tetragonal InAlP2 [P-4m2], +2% axial strain in the [001] direction | GFN1-xTB (tight binding) | volume: 23.9 Å^3/atom
triclinic C9H6FeO8 [P-1], P = 1 GPa | r²SCAN+rVV10 | volume: 10.5 Å^3/atom [expt.: C9H6FeO8 (P-1) at ambient pressure: volume = 11.81 Å³/atom (100 K, diffraction)]
wurtzite ZnTe [P63mc] | PBEsol | volume: 27.7 Å^3/atom [expt.: volume = 27.59 Å³/atom (diffraction)]
3R graphite (C) | vdW-DF2 | volume: 9.3 Å^3/atom [expt.: volume = 8.74 Å³/atom (diffraction)]
tetragonal TlPbBr3 [I4/mcm] | r2SCAN | volume: 38.1 Å^3/atom
orthorhombic Bi2SbS4 [Imma] | PBEsol | volume: 25.8 Å^3/atom
hexagonal RbHfBr3 [P63/mmc] | LDA | volume: 28.0 Å^3/atom
trigonal BaNbAs2O8 [P-3m1] | r2SCAN | volume: 16.1 Å^3/atom
orthorhombic Ti6CrSb2 [Amm2], P = 3 GPa | PET-OMAD-S (machine-learned potential) | volume: 16.7 Å^3/atom
cubic NbV4Rh [F-43m], -1.5% axial strain in the [001] direction | PET-MAD-S 1.6 (machine-learned potential) | volume: 14.1 Å^3/atom
monoclinic Ir5Pd [Pm], P = 4 GPa | MACE-MPA-0 (machine-learned potential) | volume: 14.3 Å^3/atom
orthorhombic VIrRhCo [Pmmm], P = 4 GPa | r2SCAN | volume: 12.5 Å^3/atom